First-principles data

Calculations on ZnTe:P,S ([P] = 10^18.8 cm⁻³, [S] = 10^17.5 cm⁻³) grown at 900 °C with anion share 0.1 with VASP (PBEsol with hybrid band edges) (remark: in holes, at the solubility limit) yield a log10 of the doping limit per cm³ of 19.24.

Calculations on the (110) surface of Th3Ni3Sb4 (I-43d) (another cut, no spin) with r2SCAN+rVV10 (remark: may be polar) yield a surface energy of 1.72 J/m2.

Calculations on URuAl (P-62m) (no spin) with r2SCAN yield a volume of 17.9 Å³/atom.

Calculations on NbGa2 (I41/amd) with a learned potential yield a height above the crystal of the lowest other structure that a search finds, as a learned potential alone relaxes both of -44 meV per atom.

Calculations on orthorhombic molybdenum diphosphide (MoP$_{2}$) (Cmc2$_{1}$) with r2SCAN yield a density of 5.92 g/cm³, an energy above competing phases of -23 meV/atom and a states at Fermi level of 0.17 per eV per atom.

With HSE06, we obtain for threefold vacancy beside Si and Sr in ZrO2 at Δμ(O) = −3 eV a relaxation energy of the first electron of 1.54 eV, an optical depth of the first electron of 2.15 eV, a correlation energy U of -0.774 eV and a binding energy of 2.84 eV.

With r2SCAN+rVV10, we obtain for costibite CoSbS (Pmn21) a formation energy of -0.39 eV/atom.

With r2SCAN, we obtain for orthorhombic GdCoGe (Pnma) a formation energy of -0.57 eV/atom.

Calculations on orthorhombic PrNiAs$_{2}$ (Cmme) with r2SCAN (remark: 4f levels left out) yield a theoretical band gap of 0.00 eV.

Calculations on orthorhombic LiCaN (Pnma) with r2SCAN yield a net magnetic moment of 0.00 μB/atom.

Calculations on WCr3B4 (Imm2) with r2SCAN yield a volume of 8.9 Å³/atom.

Calculations on parkerite-type Ni$_{3}$Bi$_{2}$S$_{2}$ with r2SCAN yield a volume of 18.4 Å³/atom. When it is measured, the volume is 18.28 Å³/atom (diffraction).

Calculations on K2PtPb (P63/mmc) with r2SCAN+rVV10 yield a formation energy of -0.18 eV/atom.

Calculations on monoclinic ordered In$_{0.5}$Al$_{0.5}$I$_{2}$ (C2/m) with HSE06+D3 yield a net magnetic moment of 0.00 μB/atom.

Calculations on tetragonal CsPd$_{4}$Al$_{2}$Te$_{2}$ (I4/mmm) with r2SCAN+rVV10 yield a volume of 22.3 Å³/atom.

Calculations on orthorhombic Li$_{2}$PdCl$_{6}$ (Fddd) with r2SCAN+rVV10 yield a theoretical least direct gap of 1.68 eV.